tetragonal cadmium thallium telluride (CdTl2Te4) (I-4, No. 82) was studied in PET-OMAD-S (machine-learned potential), where its elastic constant C44 equals 18.78 GPa, its Poisson's ratio (Hill average) equals 0.268, its longitudinal speed of sound in a polycrystal equals 2.480 km/s, its transverse speed of sound in a polycrystal equals 1.397 km/s and its elastic Debye temperature equals 141.4 K.

Within PBEsol+D3, trigonal GaBP2 (P3m1, No. 156) is found to have a formation energy of -0.1 eV/atom.

trigonal TiSiC2 (P3m1, No. 156) was studied in DFT-PBEsol (remark: doubtful), where its mean electron effective mass equals 0.25 m_e.

Within DFT-PBEsol, omega-phase Ti is found to have a lowest optical phonon at the zone centre (negative if imaginary) of 139.1 cm⁻¹, a resistivity from phonons at 300 K (in the basal plane) of 51.08 μΩ cm, a resistivity from phonons at 300 K (along c) of 50.26 μΩ cm, an electron-phonon coupling constant λ of 0.470 and an electrons' mean free path at 300 K of 3.213 nm. Measurements on Ti (P63/mmc) find a resistivity of 45.35 μΩ cm (single crystal, in the basal plane, 273 K), a resistivity of 48 μΩ cm (single crystal, along c, 273 K) and an electron–phonon coupling constant of 0.38 (by McMillan's formula, from Tc and Debye temperature, mu* = 0.13).